How well do first-principles methods describe SrAuSi3 (I4mm)?

Band gap
- calculated, rSCAN: 0.00 eV
- calculated, revPBE+D3(BJ): 0.00 eV
- calculated, GGA-PBE: 0.00 eV
- calculated, BLYP: 0.00 eV
- calculated, SOGGA: 0.00 eV
- calculated, GGA-PBEsol: 0.00 eV
- calculated, r²SCAN: 0.00 eV
- calculated, LDA+SOC: 0.00 eV
- calculated, r2SCAN+D3(BJ): 0.00 eV
- calculated, WC: 0.00 eV
- calculated, DFT-LDA: 0.00 eV
- calculated, PBE+D4: 0.00 eV
- calculated, HSE: 0.00 eV
- calculated, PBE+D3: 0.00 eV
- experiment: 0 eV (BaNiSn3 type, a metal, no gap)

Lattice constant a
- calculated, MS2: 4.414 Å
- calculated, BLYP: 4.552 Å
- calculated, GGA-PBE: 4.45 Å
- calculated, optB86b-vdW: 4.444 Å
- calculated, RPBE: 4.483 Å
- calculated, PBE0: 4.397 Å
- calculated, r²SCAN: 4.415 Å
- calculated, HSE: 4.403 Å
- calculated, GGA-PBEsol: 4.388 Å
- calculated, DFT-LDA: 4.361 Å
- calculated, PBE+D3: 4.379 Å
- calculated, revPBE+D3: 4.345 Å
- calculated, AM05: 4.398 Å
- calculated, revTPSS: 4.413 Å
- experiment: 4.409 Å